Simulation summary

Q: What does LDA+U give for Cu2ZnSiSe2Te2 (Fmm2) (-2% [001] uniaxial strain)?
A: The strain energy Es is 1.424 meV/atom and the σ (uniaxial, tension positive) is -0.966 GPa.

Task: estimate the DFT-r2SCAN result for Rb2MgCdF6 (Fm-3m) (+2.25% biaxial strain in the (001) plane).
Answer: min. optical phonon freq. at Γ (imag. as negative) 76.71 cm^-1, one-third of the trace of the high-frequency dielectric tensor 2.199, n_avg (long-wavelength limit, mean over directions) 1.483 and extraordinary minus ordinary refractive index -0.002

Task: estimate the DFT-PBEsol result for L12 TiPd3 (Pm-3m) (-0.75% biaxial strain in the (111) plane).
Answer: average volume per atom 14.3 Å^3/atom
Experimentally, unstrained TiPd3 (Pm-3m) has a volume of 13.94 Å³/atom (diffraction).

Q: What does DFT-PBEsol give for Sr3Ca5Ru2N8 (P1) (remark: doubtful: the cell and its end members may not have kept one structure)?
A: The Ca4RuN4–Sr4RuN4 mixing energy (P-1 endmembers as reference) is 14.69 meV/atom.

Q: What does DFT (LDA) give for Sr4HfPbO8 (P2/m) (shear strain of +6.75% between the [001] and [010] directions)?
A: The strain energy Es is 13.79 meV/atom and the stress in shear is 4.457 GPa.

Q: What does DFT (LDA) give for CaLa (P-6m2)?
A: The E_form is 0.07 eV atom⁻¹.

Q: What does DFT-r2SCAN give for half-Heusler TiPdGe?
A: The average volume per atom is 17.3 Å^3/atom.
Experiment gives TiPdGe (P-62m) a volume of 15.52 Å³/atom (293 K, diffraction).

Task: estimate the DFT-PBEsol result for SrScGa2 (Amm2).
Answer: Poisson's ratio from the Hill-averaged bulk and shear moduli 0.244, polycrystalline longitudinal elastic wave velocity vl 3.997 km s⁻¹, vt (polycrystal) 2.325 km s⁻¹ and θD^el 266.0 K

Task: estimate the PET-OMAD-S (machine-learned potential) result for ε-nickel nitride (ε_biax = +2.4% in the (10-10) plane).
Answer: strain energy Es 9.749 meV/atom and mean in-plane stress σ∥ (positive = tensile) 6.761 GPa

Task: estimate the DFT-HSE06 result for Ti4GeSi7 (P4mm).
Answer: E_form -0.32 eV atom⁻¹

Q: What does DFT-HSE06 give for In2Ga2PSb3 (Cm) (at 4.5 GPa)?
A: The computed band gap is 1.09 eV.

Q: What does DFT-r2SCAN give for Sc7InO12 (Pm)?
A: The a-axis lattice constant is 5.607 Å, the b-axis lattice constant is 3.061 Å, the c is 12.28 Å, the density ρ is 4.896 g/cm³, the average nearest-neighbor distance is 2.100 Å and the conventional unit-cell parameter β is 90.13 deg.

Task: estimate the DFT-PBEsol result for MgHg3SSe2Te (Cm) (ε_biax = -1.2% in the (100) plane) (remark: without LO-TO splitting).
Answer: top zone-centre optical mode 337 cm^-1

Task: estimate the DFT-r2SCAN result for Ca2AlAsO6 (Fm-3m).
Answer: computed smallest valence-to-conduction band gap at the same k-point 2.969 eV

Task: estimate the vdW-DF2 result for IrNi (Pm-3m) (lattice fixed to that of IrAl).
Answer: magnetic moment per atom 0.00 μ_B/atom

Task: estimate the DFT-PBEsol result for Ta4Rh4Ga2BiSb (I-4).
Answer: harmonic mean of the directional hole effective masses 0.569 mₑ, GH 69.54 GPa, polycrystalline Young's modulus (Hill) 184.9 GPa, elastic modulus C11 257.9 GPa and elastic modulus C12 143.0 GPa

Q: What does DFT-r2SCAN give for cadmium cyanamide (R-3m) (+0.75% [11-20] uniaxial strain)?
A: The average volume per atom is 13.3 Å^3/atom.
In the lab, unstrained CdCN2 (R-3m) shows a volume of 13.10 Å³/atom (diffraction).

Task: estimate the PET-MAD-S 1.6 (machine-learned potential) result for InGaMo2O8 (P-3m1).
Answer: GH 23.14 GPa, polycrystalline Young's modulus (Hill) 58.14 GPa, elastic modulus C11 113.5 GPa, elastic modulus C12 52.76 GPa, elastic modulus C13 16.92 GPa and elastic modulus C33 35.02 GPa

Q: What does DFT-PBEsol give for Pt2Mo-type VNi2 (Immm) (+1% [001] uniaxial strain)?
A: The min. optical phonon freq. at Γ (imag. as negative) is 193.4 cm^-1.

Q: What does DFT-r2SCAN give for AlNbMo4 (P-3m1)?
A: The density ρ is 8.782 g/cm³, the average nearest-neighbor distance is 2.706 Å, the a-axis lattice constant is 4.483 Å, the c is 5.472 Å and the Al-site bond length averaged over the 8 nearest neighbours is 2.769 Å.

Q: What does HLE17 give for CuAgB2S2Se2 (C2)?
A: The computed band gap is 2.61 eV.

Q: What does SevenNet-0 (machine-learned potential) give for Zr4VWN6 (C2/m) (remark: not the ground state)?
A: The compression modulus is 265 GPa.

Q: What does DFT-r2SCAN give for Sc2ZrN2 (R-3m)?
A: The E_form is -1.69 eV atom⁻¹.

Task: estimate the DFT (LDA) result for Ga3AsBi2 (P3m1).
Answer: electronic DOS in a window of about ±0.2 eV centered on the Fermi energy 0.118 states/eV per atom

Q: What does DFT-PBEsol give for In2S2Te (I41md)?
A: The E_form is -0.45 eV atom⁻¹.

Task: estimate the r2SCAN+D3(BJ)-ATM result for NaLi2VS2Se2 (Cmm2).
Answer: one-third of the trace of the high-frequency dielectric tensor 3.050 and n_avg (long-wavelength limit, mean over directions) 1.746

Q: What does DFT-r2SCAN give for SrCaNI (P63mc)?
A: The E_form is -1.41 eV atom⁻¹.

Task: estimate the DFT-PBEsol result for GaAlB2As2P2 (Pm).
Answer: GH 67.59 GPa, polycrystalline Young's modulus (Hill) 165.4 GPa, highest zone-center phonon frequency of the computed cell 680.3 cm^-1, GaAlB2P4–GaAlB2As4 mixing energy (Pm endmembers as reference) 11.05 meV/atom, Poisson's ratio from the Hill-averaged bulk and shear moduli 0.224 and theoretical Vickers hardness (Hv, empirical model) 10.21 GPa

Task: estimate the revTPSS result for SrCaMo2O8 (I-4).
Answer: harmonic mean of the directional hole effective masses 2.309 mₑ

Q: What does r2SCAN-L give for Cr8AlIn (P-1) (remark: not the ground state; doubtful)?
A: The electronic DOS in a window of about ±0.4 eV centered on the Fermi energy is 0.725 states/eV per atom and the Cr4Al–Cr4In mixing energy (I4/m endmembers as reference) is 17.27 meV/atom.

Task: estimate the HISS+SOC result for SnMgSSe (P-4m2).
Answer: computed smallest valence-to-conduction band gap at the same k-point 0.880 eV

Task: estimate the DFT-r2SCAN result for M'-type yttrium tantalate (ε_biax = -2% in the (100) plane).
Answer: strain energy Es 9.087 meV/atom and mean in-plane stress σ∥ (positive = tensile) -6.105 GPa